Simulation summary

[PET-OMat-S (machine-learned potential)] tetragonal zircon BiVO4 [I41/amd, No. 141]: atomic volume = 14.9 Å^3/atom; vs expt.: volume 14.63 Å³/atom (diffraction)
[r²SCAN+D3(BJ)] TaNb3N4 [Cmm2, No. 35] (remark: doubtful: it includes the strain energy of another functional's geometry): formation energy = -1.40 eV atom⁻¹